Computed values

formula & symmetry & case & theory & remark & result & experimental value \\
\hline
Th$_{5}$SbTe$_{4}$ & P4/mmm, no. 123 & - & r²SCAN+rVV10 & - & volume 28.4 Å³ per atom & - \\
Ac$_{7}$Pt$_{5}$Tl & Cmcm, no. 63 & - & DFT (r2SCAN) & - & density 10.74 g/cm³; energy above competing phases 7 meV/atom; cohesive energy 5.32 eV/atom; states at Fermi level 0.61 per eV per atom & - \\
PdHf$_{6}$Mo$_{11}$O$_{48}$ & Cm, no. 8 & - & r²SCAN+rVV10 & - & net magnetic moment 0.00 μB per atom & - \\
HgCd$_{2}$SeS$_{2}$ & Cmc2$_{1}$, no. 36 & - & DFT (r2SCAN) & - & electronic permittivity by r2SCAN 6.80 & - \\
GdPb & P4/mmm, no. 123 & - & DFT (r2SCAN) & - & formation energy -0.64 eV per atom & - \\
SrMo2O4(AsO4)2 & P21/c & (010) surface, slab: large & the study of adsorption in HSE06 (starting from r²SCAN's structures) & - & adsorption energy of H2O by HSE06 -0.75 eV & - \\
zinc-blende GeSi & F-43m, no. 216 & - & DFT (r2SCAN) & - & surface energy of the lowest termination of (001) 1.156 J/m²; work function of the lowest termination of (001) 4.84 eV & - \\
MnZrI6 & P-31c & - & r²SCAN+rVV10 & - & barrier to sliding 1.55 meV/Å²; barrier to sliding, at the harder gap if there are two 1.55 meV/Å² & - \\
Hg$_{24}$Cd$_{7}$MnSe$_{32}$ & Cm, no. 8 & - & r²SCAN+rVV10 & - & density 7.39 g/cm³; energy above competing phases 27 meV/atom; cohesive energy 2.18 eV/atom; states at Fermi level 0.00 per eV per atom & - \\
Sr5Mn5O13 & P4/m & - & DFT (r2SCAN) & - & density 5.45 g/cm³; energy above competing phases 4 meV/atom; cohesive energy 5.33 eV/atom & - \\
GaSiSe & R3m, no. 160 & - & r²SCAN+D4 & - & net magnetic moment 0.00 μB per atom & - \\
MgHg$_{2}$Cd$_{2}$Te$_{5}$ & I-4m2, no. 119 & - & r²SCAN+rVV10 & - & bulk modulus 42 GPa & - \\
zinc-blende AlP & F-43m & - & HSE06+D3 & - & computed least direct gap 4.45 eV; density 2.42 g/cm³; energy above competing phases -483 meV/atom & smallest direct gap 3.6 eV (cubic, 4.2 K, at Γ point), density 2.42 g/cm³ \\
Ba$_{11}$In$_{6}$O$_{3}$ & I4/mcm, no. 140 & - & r²SCAN+rVV10 & - & elongation of the equilibrium shape 1; flatness of the equilibrium shape 1.069; share of the equilibrium shape on its main form of face 22 %; mean surface energy of the equilibrium shape 0.67 J/m²; formation energy of a 5 nm particle -1.074 eV per atom; sphericity of the equilibrium shape 0.97 & - \\
In$_{5}$Bi$_{3}$ & I4/mcm, no. 140 & - & DFT (LDA) & - & net magnetic moment 0.00 μB per atom & - \\
Rb$_{2}$ZrTe$_{3}$O$_{12}$ & R-3m, no. 166 & - & DFT (r2SCAN) & - & net magnetic moment 0.00 μB per atom & - \\
CeNi4Zn & P-6m2 & - & DFT (r2SCAN) & - & shear modulus 62 GPa; Young's modulus 162 GPa & - \\
Sc$_{32}$CuSb$_{31}$ & Im-3m, no. 229 & - & DFT (r2SCAN) & - & density 5.82 g/cm³; energy above competing phases 433 meV/atom; cohesive energy 3.97 eV/atom; states at Fermi level 1.00 per eV per atom & - \\
VTeS & C2/m, no. 12 & - & r²SCAN+rVV10 & the magnetic order is undecided & net magnetic moment 0.00 μB per atom & - \\
RhZn & Pm-3m & (100) surface & DFT (r2SCAN) & - & surface energy 2.15 J/m² & - \\
In2Mo3O12 & Pbcn & interstitial Ag & DFT (r2SCAN) & - & binding energy of one added Ag atom -2.14 eV; volume that one added Ag atom takes up -20.4 Å³; change of the cell's net moment with one Ag atom added 1 μB & - \\
MgGa$_{2}$SiN$_{4}$ & I-42m, no. 121 & - & r²SCAN+rVV10, without spin-orbit coupling, over all directions & - & mean electron effective mass 0.29 electron masses & - \\
sodium indate (NaInO$_{2}$) & R-3m, no. 166 & - & r²SCAN+rVV10 & - & density 5.78 g/cm³; energy above competing phases -183 meV/atom; cohesive energy 4.29 eV/atom & - \\
GePN$_{3}$ & P2$_{1}$, no. 4 & - & r²SCAN+rVV10 & - & volume 11.8 Å³ per atom & - \\
Mo$_{2}$Te$_{3}$Se & P2$_{1}$/m, no. 11 & - & r²SCAN+rVV10 & - & density 7.37 g/cm³; energy above competing phases 15 meV/atom; cohesive energy 4.11 eV/atom & - \\
MnFeNb$_{4}$O$_{12}$ & P2$_{1}$2$_{1}$2, no. 18 & - & r²SCAN+U & - & shear modulus 60 GPa; Young's modulus 159 GPa & - \\
tristrontium diphosphide (Sr$_{3}$P$_{2}$) & C2/m, no. 12 & Ge-on-P substitution (GeP) & the study of a defect (r²SCAN+rVV10, against HSE06's band edges) & - & defect's formation energy in mid-gap, under the growth that favours it 0.86 eV & - \\
Ba$_{4}$HfO$_{6}$ & R-3c, no. 167 & - & an estimate of Ce³⁺'s light (r²SCAN+U ΔSCF and a learned potential's force constants) & - & estimated Stokes shift of Ce³⁺ 0.36 eV; estimated width of each of Ce³⁺'s two emission bands at 300 K 246 meV & - \\
Li$_{2}$HgSiSe$_{4}$ & I-42m, no. 121 & - & r²SCAN+rVV10 & - & density 4.92 g/cm³; energy above competing phases -10 meV/atom; cohesive energy 3.28 eV/atom & - \\
Sc$_{6}$In$_{2}$O & P-3m1, no. 164 & - & r²SCAN+rVV10 & - & largest atomic moment 0.28 μB; magnetisation 0.24 T; size of the spin polarisation at Fermi level 54 %; lead of parallel spins over the best other order 15 meV per magnetic atom & - \\
Tb2GaTe & Cmcm & - & DFT (r2SCAN) & - & volume 26.6 Å³ per atom & - \\
CdGaON & Pca2$_{1}$, no. 29 & - & DFT (r2SCAN) & - & net magnetic moment 0.00 μB per atom & - \\